Calculated properties

At the LDA level, CuAl₂ in Cmcm shows an electronic density of states near the Fermi level (within about 0.2 eV) of 0.333 states/eV per atom.
According to PBEsol, SnSi3 in P3m1 has a lowest zone-centre optic mode frequency (negative when imaginary) of 45.07 cm^-1.
At the PBEsol level, LiCdPS4 in I-4 (on the lattice of LiZnPS4) shows a calculated band gap of 2.60 eV.
According to MS2, BiIn₂ in Fm3̄m has an electronic density of states near the Fermi level (within about 0.2 eV) of 0.651 states/eV per atom and an average electron speed at the Fermi level of 5.899 10⁵ m/s.
At the PET-OMAD-S (machine-learned potential) level, half-Heusler LiInSn shows a polycrystalline longitudinal sound velocity of 3.385 km s⁻¹, a transverse acoustic velocity v_T in polycrystalline form of 1.801 km s⁻¹ and a Debye temperature from elastic constants of 205.3 K.
According to PET-MAD-S 1.6 (machine-learned potential), YGaN2 in P-4m2 has a G_H of 42.76 GPa, a Young's modulus (Voigt–Reuss–Hill average) of 116.4 GPa, an elastic tensor component C11 of 237.0 GPa, an elastic tensor component C12 of 69.45 GPa, an elastic tensor component C13 of 123.2 GPa and an elastic tensor component C33 of 158.1 GPa.
According to PET-OMAD-S (machine-learned potential), HfPdSi in Pnma has a bulk modulus K of 165 GPa.
According to PBEsol, PbTe in P6̄m2 has an elastic tensor component C13 of 33.85 GPa, an elastic tensor component C33 of 94.35 GPa, an elastic tensor component C44 of 17.83 GPa, a VRH Poisson's ratio of 0.360, a polycrystalline longitudinal sound velocity of 2.569 km s⁻¹ and a transverse acoustic velocity v_T in polycrystalline form of 1.200 km s⁻¹. Measurements on PbTe (Fm-3m) find a Poisson's ratio of 0.26. Measurements on PbTe (NaCl type, Fm-3m) find a longitudinal speed of sound of 2900 m/s and a transverse speed of sound of 1600 m/s.
According to PBE, B2 IrAl in Pm-3m (at 5 GPa) has an average electron speed at the Fermi level of 4.544 10⁵ m/s, a G_H of 98.37 GPa, a Young's modulus (Voigt–Reuss–Hill average) of 261.2 GPa, an elastic tensor component C11 of 332.6 GPa, an elastic tensor component C12 of 212.3 GPa and an elastic tensor component C44 of 136.8 GPa.
At the PBEsol level, CdZnSSe in P3m1 shows an atomic volume of 23.5 Å^3/atom.
According to r2SCAN, Ru3Pt in P-6m2 has an electronic density of states near the Fermi level (within about 0.2 eV) of 0.781 states/eV per atom and an average electron speed at the Fermi level of 5.211 10⁵ m/s.
At the RPBE level, rutile-type SiO₂ ([110] axis strained uniaxially by -2%) shows a calculated band gap of 5.57 eV. In the lab, unstrained SiO2 (P42/mnm) shows an optical gap of 8.75 eV (single crystal, 290 K, optical absorption threshold).